First-principles data

Formula, Space group, Case, Theory, Remark, Result, measured
Nd2CuO4, I4/mmm, -0.75% biaxial strain in the (001) plane, HSE06, -, largest local magnetic moment (spin contribution) 2.798 μ_B, "Nd2CuO4 (I4/mmm): ordered moment 1.3 μB (for Nd, roughly, at 0.4 K, by neutron scattering, on a single crystal)"
rhombohedral BaSrLaRuO6, R3, -, AM05, -, largest local magnetic moment (spin contribution) 1.875 μ_B, -
NbZr2TiO8, C2/m, -, PBEsol, -, largest local magnetic moment (spin contribution) 0.237 μ_B, -
hexagonal Ca3CrN3, P63/m, under 5 GPa pressure, LDA, -, largest local magnetic moment (spin contribution) 0.005 μ_B, -
cubic LiFeO2 (lithium iron(III) oxide), Fd-3m, -, r²SCAN, -, largest local magnetic moment (spin contribution) 4.120 μ_B, "LiFeO2 (tetragonal, I41/amd): ordered moment 4.5 μB (for Fe, 77 K)"
orthorhombic NdOCl (neodymium oxychloride), Cmme, same cell size and shape as NdOBr, PBEsol, -, largest local magnetic moment (spin contribution) 2.831 μ_B, -
rhombohedral Bi2FeAlO6, R3, (0001) plane strained biaxially by +1%, PBEsol, not the ground state, largest local magnetic moment (spin contribution) 3.948 μ_B; ΔE vs. the undeformed cell 2.267 meV atom⁻¹; mean in-plane stress σ_∥ (positive = tensile) 3.371 GPa, -
orthorhombic CsGaVO4, Imm2, -, r²SCAN, -, largest local magnetic moment (spin contribution) 0.870 μ_B, -
monoclinic Ca4Cr6WO16, C2, -, PBE+U, -, largest local magnetic moment (spin contribution) 2.870 μ_B, -
monoclinic LiYCrO4, P21/c, -, PBE+U, -, largest local magnetic moment (spin contribution) 1.990 μ_B, -
hexagonal NaMnP3O9, P-6c2, -, PBE+U, -, largest local magnetic moment (spin contribution) 4.670 μ_B, -
orthorhombic Sr3VSbBi2, Cmce, -, PBE, -, largest local magnetic moment (spin contribution) 2.010 μ_B, -
MoCo2B3, Pmc21, -, PBE, -, largest local magnetic moment (spin contribution) 0.620 μ_B, -
rhombohedral EuPbTe2, R-3m, uniaxial [0001] strain of -0.8%, PBE, -, largest local magnetic moment (spin contribution) 6.637 μ_B; ΔE vs. the undeformed cell 0.316 meV atom⁻¹; uniaxial stress σ (positive in tension) -0.297 GPa, -
orthorhombic KCoHfF7, Cmcm, -, r²SCAN, -, largest local magnetic moment (spin contribution) 2.770 μ_B, -
tetragonal Sr2YCr3O8, P4/mmm, -, r²SCAN, -, largest local magnetic moment (spin contribution) 2.710 μ_B, -
rhombohedral PbCd2V2O8, R-3m, -, r²SCAN, -, largest local magnetic moment (spin contribution) 0.000 μ_B, -
Ti3VO8, P63mc, -, PBE, -, largest local magnetic moment (spin contribution) 0.659 μ_B, -
cubic La2FeAlO6, Fm-3m, -, PBEsol, "doubtful: the run may have ended in a false, metastable or unconverged electronic or spin state", largest local magnetic moment (spin contribution) 3.752 μ_B; mean density of states in a window of roughly ±0.2 eV centred on E_F 0.713 states/eV per atom; spin polarisation of the electronic states near the Fermi level -21.46 %, -
orthorhombic Na2FeO4 (sodium ferrate), Cmcm, "spin-polarized, FM", PBE, -, largest local magnetic moment (spin contribution) 1.261 μ_B, -
hexagonal Mo3ReS8, P-6m2, "+3% equibiaxial strain in (0001), other strain components zero", PBE+D3(BJ), -, largest local magnetic moment (spin contribution) 0.328 μ_B; ΔE vs. the undeformed cell 18.45 meV atom⁻¹; mean in-plane stress σ_∥ (positive = tensile) 5.601 GPa, -
orthorhombic VS (vanadium monosulfide), Cmcm, same cell size and shape as VSe, PBEsol, -, largest local magnetic moment (spin contribution) 2.104 μ_B, -
hexagonal Sc2Mn3Si, P63/mmc, -, PBE, -, largest local magnetic moment (spin contribution) 0.000 μ_B, -
Sr2TiFeO6, Fm-3m, on the lattice of Sr2RuFeO6, HSE06, -, largest local magnetic moment (spin contribution) 3.632 μ_B, -